DFT results

## B6 La1 in Pm$\bar{3}$m, uniaxial strain ε = +1.5% along [001]
optB88-vdW results
atomic volume: 10.4 A^3/atom
experimental value: unstrained B6 La1 (Pm-3m): volume 10.26 Å³/atom (diffraction)

## ordered Mg$_{0.25}$Zn$_{0.75}$O in Pmm2, under 5 GPa
PBEsol results
atomic volume: 11.5 A^3/atom

## Hf1 O4 Sn1 in P2$_1$/c, +3% [001] uniaxial strain, lateral dimensions fixed
PBEsol results
mean nearest-neighbour (NN) spacing: 2.085 Å
shortest Hf nearest-neighbour distance: 2.088 Å
longest center-to-vertex distance in the Hf coordination polyhedron: 2.101 Å

## Ga1 Li1 O2 in P4$_1$2$_1$2, in the LiAlO$_2$ lattice
PBEsol results
direction-averaged hole mass m$_h$ (harmonic mean): 1.878 m0

## ordered CoSi$_{0.5}$Ge$_{0.5}$ in Pmc2$_1$
PBEsol results
density of states within about 0.2 eV of the Fermi energy: 0.691 states/eV per atom

## Au1 Ge2 O5 Sb1 in P3m1
PBE results
density of states within about 0.2 eV of the Fermi energy: 0.343 states/eV per atom

## Ag1 Ca1 Zn1 in C2/m, +1.5% biaxial (001) strain at constant perpendicular cell length
PET-OMAD-S (machine-learned potential) results
total energy per atom referenced to zero strain: 3.579 meV/atom
mean in-plane stress (negative in compression): 1.751 GPa

## Ge1 Pt1 in R$\bar{3}$m
PBE results
atomic volume: 22.5 A^3/atom
experimental value: Ge1 Pt1 (Pnma): volume 16.08 Å³/atom (diffraction)

## TaNbRu6 in P4/mmm, -0.75% uniaxial strain along [100]
PET-OMat-S (machine-learned potential) results
atomic volume: 14.8 A^3/atom

## Y3GeN3O2 in Fmm2, -0.75% biaxial strain in the (001) plane
PBEsol results
atomic volume: 12.2 A^3/atom

## Cd2 Ge1 Li1 in F$\bar{4}$3m, in the Mg$_2$LiGe lattice
PBEsol results
density of states within about 0.2 eV of the Fermi energy: 0.400 states/eV per atom
Fermi-surface average of v$_F$: 9.250 10⁵ m/s

## ordered In$_{0.75}$Ga$_{0.25}$N in C2/m, +1.6% biaxial (001) strain at constant perpendicular cell length
PBEsol results
mean nearest-neighbour (NN) spacing: 2.205 Å
shortest Ga nearest-neighbour distance: 2.110 Å
longest center-to-vertex distance in the Ga coordination polyhedron: 2.329 Å

## N1 Si1 W1 Zr1 in R3m, under 20 GPa
LDA results
a: 3.071 Å
unit-cell parameter c: 18.62 Å
density ρ: 10.38 g/cm3
mean nearest-neighbour (NN) spacing: 2.207 Å
shortest Si nearest-neighbour distance: 2.544 Å
longest center-to-vertex distance in the Si coordination polyhedron: 2.740 Å

## Li4Cl3Br in Cmmm, -3% uniaxial strain along [100]
GW (G0W0@PBE) results
theoretical direct gap E$_g$,dir: 8.047 eV

## ordered Sn$_{0.25}$Ge$_{0.5}$Si$_{0.25}$O$_2$ in Cmm2
revPBE results
direction-averaged hole mass m$_h$ (harmonic mean): 1.387 m0

## MoReTe4 in P-6m2
r²SCAN+rVV10 results
net magnetization: 0.16 μB per atom